Calculated properties

- FeNi₉Sn₂ in Immm, #71: PBEsol net spin moment 0.37 μB/atom
- Mo₂TaTi in Pmmm, #47: LDA volume 15.5 A^3/atom
- CHfNTi₂ in Imm2, #44: r2SCAN+SOC density of electronic states g(E) within roughly 0.4 eV on either side of the Fermi level 0.394 states/eV per atom, E_mix (ref. HfTi₂N₂ and HfTi₂C₂, both Immm) -27.15 meV per atom
- Hg₃Se₅TeZn₃ in P3m1, #156: LDA volume 25.8 A^3/atom
- MgO₆V₂ in Amm2, #38: r2SCAN wavenumber of the lowest-lying optical phonon at the Brillouin zone centre (negative if imaginary) 61.28 cm-1
- LiTe₂Y in P3m1, #156: PBEsol (remark: without LO-TO splitting) highest phonon wavenumber at q = 0 (without LO–TO splitting) 334 cm-1
- BaFeP₂Rh in I4̄m2, #119: MACE-MPA-0 (machine-learned potential) volume 19.3 A^3/atom
- CO₃Sr in R3m, #160: MACE-MPA-0 (machine-learned potential) (remark: without LO-TO splitting) highest phonon wavenumber at q = 0 (without LO–TO splitting) 1387 cm-1 [experimental value: CO3Sr (Pnma): highest zone-centre phonon 1546 cm⁻¹ (298 K, Raman spectroscopy)]
- ordered Nb₀.₅Ta₀.₅Al₅ in P312, #149: r2SCAN-L formation energy from the elements -0.20 eV/atom
- Hg₃S₇Zn₄ in I4̄m2, #119: Stillinger-Weber (force field) bulk modulus 77 GPa
- Sc3AlN4 in Pm-3m, +4.5% biaxial strain in the (001) plane: r2SCAN calculated energy band gap 0.70 eV
- Sn2Pt2S7Te in Cm: r2SCAN average distance from Sn to its 6 nearest neighbors 2.602 Å
- CFe₂Ga₂Y in P4/mmm, #123: rMS-RPBEl volume 13.6 A^3/atom
- La2Pt in I4/mcm: MS0 volume 28.9 A^3/atom
- Cd₂MgS₃ in P3̄m1, #164: LDA volume 18.5 A^3/atom
- CaCdSe₂ in R3̄m, #166: r2SCAN volume 24.6 A^3/atom
- TiMo3CN in Imm2: SevenNet-0 (machine-learned potential) wavenumber of the lowest-lying optical phonon at the Brillouin zone centre (negative if imaginary) 93.90 cm-1
- InSn in P4/mmm: PBEsol lattice constant a 3.181 Å, unit-cell parameter c 5.160 Å, crystallographic density D_x 7.425 g/cc, average nearest-neighbor distance 3.181 Å, d_min(Sn–first shell) 3.181 Å, maximum distance from Sn to its first-shell neighbors 3.423 Å
- CdPSeTe₂ in C2/m, #12: TASK calculated energy band gap 1.71 eV
- B₆FeTi₂ in R3̄m, #166: LDA net spin moment 0.00 μB/atom
- AgAlGeS₂Se₂ in C2, #5: PBEsol average electronic part of the relative permittivity 7.723, directionally averaged long-wavelength refractive index 2.779
- As₂CaLi₄ in R3̄m, #166: GAM effective mass of electrons 0.34 m_0
- SnTe in P6₃mc, #186: LDA density of electronic states g(E) within roughly 0.2 eV on either side of the Fermi level 0.089 states/eV per atom
- HfN₂STi in I4mm, #107, +1% biaxial strain in the (001) plane: LC-ωPBE+SOC calculated lowest direct band-gap energy E_dir 6.449 eV, strain energy E_s 2.710 meV per atom, mean in-plane stress (negative in compression) 2.399 GPa
- CNbSnW in P6̄m2, #187: PET-MAD-S 1.6 (machine-learned potential) wavenumber of the lowest-lying optical phonon at the Brillouin zone centre (negative if imaginary) 55.82 cm-1
- CuS2Cl in C2221: vdW-DF3-opt2 effective mass of electrons 0.36 m_0
- AlHgISe in P3m1, #156, on the lattice of HgAlTeI: HSE06 average nearest-neighbor distance 2.911 Å, Se-site bond length averaged over the 3 nearest neighbours 2.574 Å
- La₂Ru₂Zn in Immm, #71: r2SCAN-L formation energy from the elements -0.30 eV/atom
- InLuMg₂Y₂ in P3̄m1, #164, -0.75% biaxial strain in the (0001) plane: HSE06 calculated energy band gap 0.00 eV
- Al₅Ga₂P₄Sb₃ in R3m, #160, +3% biaxial strain in the (11-20) plane: PBEsol strain energy E_s 17.77 meV per atom, mean in-plane stress (negative in compression) 3.932 GPa
- Pb2Ge2SeSTe2 in Pm: N12 (remark: doubtful: the cells may differ in a second way, such as a distortion that only some of them made, so their differences needn't come from the stated change) volume 28.1 A^3/atom
- ZrSi2C3 in Imm2, -3% uniaxial strain along [010]: PET-OMAD-S (machine-learned potential) volume 12.0 A^3/atom